Calculated properties

Pd8SiGe3 in I4mm by PET-OMat-S (machine-learned potential) => G_VRH 30.82 GPa, VRH Young's modulus 86.46 GPa, highest phonon frequency at q = 0 for the cell used in the calculation 366.9 cm^-1, mixing enthalpy with respect to P4/nmm Pd2Si and P4/nmm Pd2Ge 2.096 meV/atom, ν (Hill average) 0.403, isotropic aggregate VP 4.412 km/s
Zn2Cd2S3Te in R3m, (0001)-plane biaxial strain: -2% by MACE-MPA-0 (machine-learned potential) => volume per atom 24.6 Å^3/atom
Al4P3As in Amm2 by GFN1-xTB (tight binding) => Debye temperature (elastic) 436.3 K
Ga4Si3GeTe4 in Cm by r2SCAN+rVV10 => volume per atom 26.9 Å^3/atom
Al2CO in I-42d by HSE06 => calculated electronic band gap 2.85 eV
FrRb2Ag3Bi2 in R-3m by HSE06 => calculated electronic band gap 1.40 eV
CaPd2Pt2Ag in Imm2 by HSE06 => near-Fermi-level density of states (DOS, window half-width ≈ 0.2 eV) 0.417 states/eV per atom
NiPSe3 in C2/m, +3.6% biaxial strain in the (001) plane by HSE06 (remark: not the ground state) => max. atomic spin moment ms 1.526 μB
Sr3CaS4 in P4/mmm, +3% biaxial strain parallel to (100), zero out-of-plane strain by LDA => calculated electronic band gap 2.24 eV
Ni4Cr in I4/m by SevenNet-l3i5 (machine-learned potential) => volume per atom 10.9 Å^3/atom
KSrCO3F in P-6m2 by PBEsol+D3 (remark: doubtful: it includes the strain energy of another functional's geometry) => formation enthalpy -2.53 eV per atom
Bi8Te3S9 in Pm by vdW-DF2 => formation enthalpy -0.39 eV per atom
AlGa2InSb4 in P-42m, (001)-plane biaxial strain: -1% by PBEsol (remark: without LO-TO splitting) => maximum zone-center phonon frequency (no LO-TO splitting) 313 cm^-1
half-Heusler IrTaGe, +2.4% biaxial strain parallel to (110), zero out-of-plane strain by HSE06 => calculated electronic band gap 1.59 eV [experimental value: unstrained IrTaGe (cubic half-Heusler (LiAlSi-type), F-43m): band gap = 1.64 eV (ceramic, 300 K, UV-vis diffuse reflectance)]
InGeTe2 in R-3m, +3% biaxial strain parallel to (0001), zero out-of-plane strain by PET-OMAD-S (machine-learned potential) (remark: without LO-TO splitting) => maximum zone-center phonon frequency (no LO-TO splitting) 137 cm^-1
Pt3TeSSe4 in P3m1, (0001)-plane biaxial strain: +2% by r2SCAN+D3(BJ) => cell length a 3.829 Å, length of lattice vector c 14.93 Å, ρ 9.294 g cm⁻³, avg. NN distance rNN 2.537 Å, shortest center-to-vertex distance in the S coordination polyhedron 2.499 Å, longest S bond length in the first coordination shell 2.499 Å
rock-salt TaC in Fm-3m, +1.5% uniaxial strain along [111] by LDA => near-Fermi-level density of states (DOS, window half-width ≈ 0.2 eV) 0.308 states/eV per atom, average vF 9.542 10⁵ m/s, elastic strain energy 3.277 meV/atom, uniaxial stress (+ tensile, − compressive) 6.707 GPa
Sn2Sc2O7 in C2/m by sX-LDA => calculated electronic band gap 4.44 eV
TaLiSe2 in P-6m2 by PBEsol => hole effective mass mh* harmonically averaged over directions 0.905 m_e, C11 164.2 GPa, C12 36.33 GPa, C13 34.53 GPa, C33 130.0 GPa
Sr3PbO4 in Amm2, +4.5% biaxial strain in the (100) plane by HSE06 => calculated electronic band gap 2.86 eV
SrZn3O4 in Pm-3m by AM05 => ν (Hill average) 0.285, isotropic aggregate VP 6.132 km/s, speed of sound (shear waves, polycrystal) 3.361 km/s, Debye temperature (elastic) 488.8 K
LiNaH2S2 in C2 by r2SCAN => formation enthalpy -0.85 eV per atom
KFeO3 in R3 by r2SCAN => total magnetic moment per atom 0.00 Bohr magnetons per atom
Ba3Br2Cl4 in Amm2 by PBEsol => formation enthalpy -2.53 eV per atom